Within a learned potential, at 300 K with vibrations, on a structure that the potential relaxed and DFT didn't, PrNi2As2 [I4/mmm] is found to have a volume at 300 K from a machine-learned potential including vibrational effects of 16.56 Å^3/atom.
Within a learned potential, at 300 K with vibrations, on a structure that the potential relaxed and DFT didn't, DyRhBi [Pnma] is found to have a volume at 300 K from a machine-learned potential including vibrational effects of 22.02 Å^3/atom.
Within a learned potential, at 300 K with vibrations, on a structure that the potential relaxed and DFT didn't, MgMnB4 [Pbam] is found to have a volume at 300 K from a machine-learned potential including vibrational effects of 8.80 Å^3/atom.
Mg2Pd5HgTl2 [R-3m] was studied in a learned potential, at 300 K with vibrations, on a structure that the potential relaxed and DFT didn't, where its volume at 300 K from a machine-learned potential including vibrational effects equals 16.96 Å^3/atom.
Co8Al3B6 [Cmmm] was studied in a learned potential, at 300 K with vibrations, on a structure that the potential relaxed and DFT didn't, where its volume at 300 K from a machine-learned potential including vibrational effects equals 9.11 Å^3/atom.
Within a learned potential, at 300 K with vibrations, on a structure that the potential relaxed and DFT didn't, Au2Al [Pnma] is found to have a volume at 300 K from a machine-learned potential including vibrational effects of 16.15 Å^3/atom.
Within a learned potential, at 300 K with vibrations, on a structure that the potential relaxed and DFT didn't, Ba2Au3Ge5 [Ibam] is found to have a volume at 300 K from a machine-learned potential including vibrational effects of 22.33 Å^3/atom.
Within a learned potential, at 300 K with vibrations, on a structure that the potential relaxed and DFT didn't, Zn2V2O7 [P21/c] is found to have a volume at 300 K from a machine-learned potential including vibrational effects of 11.84 Å^3/atom. Experiment gives Zn2V2O7 (C2/m) a volume of 12.71 Å³/atom (diffraction).
Within a learned potential, at 300 K with vibrations, on a structure that the potential relaxed and DFT didn't, HoMgIn [P-62m] is found to have a volume at 300 K from a machine-learned potential including vibrational effects of 24.90 Å^3/atom.
Li3ScTe3 [R-3] was studied in a learned potential, at 300 K with vibrations, on a structure that the potential relaxed and DFT didn't, where its volume at 300 K from a machine-learned potential including vibrational effects equals 25.73 Å^3/atom.
Within a learned potential, at 300 K with vibrations, on a structure that the potential relaxed and DFT didn't, cubic perovskite KMgF3 is found to have a volume at 300 K from a machine-learned potential including vibrational effects of 12.68 Å^3/atom. Experiment gives it a volume of 12.70 Å³/atom (diffraction).
PrMgPdZn3 [R3m] was studied in a learned potential, at 300 K with vibrations, on a structure that the potential relaxed and DFT didn't, where its volume at 300 K from a machine-learned potential including vibrational effects equals 18.42 Å^3/atom.
Within a learned potential, at 300 K with vibrations, on a structure that the potential relaxed and DFT didn't, NaZr3N4 [Pm-3m] is found to have a volume at 300 K from a machine-learned potential including vibrational effects of 11.83 Å^3/atom.
NaCu5S3 [P6322] was studied in a learned potential, at 300 K with vibrations, on a structure that the potential relaxed and DFT didn't, where its volume at 300 K from a machine-learned potential including vibrational effects equals 16.78 Å^3/atom.
Ir3Zn2Ge [P-3m1] was studied in a learned potential, at 300 K with vibrations, on a structure that the potential relaxed and DFT didn't, where its volume at 300 K from a machine-learned potential including vibrational effects equals 13.65 Å^3/atom.
Within a learned potential, at 300 K with vibrations, on a structure that the potential relaxed and DFT didn't, Zr3Nb2Ge3B [P63/mcm] is found to have a volume at 300 K from a machine-learned potential including vibrational effects of 16.65 Å^3/atom.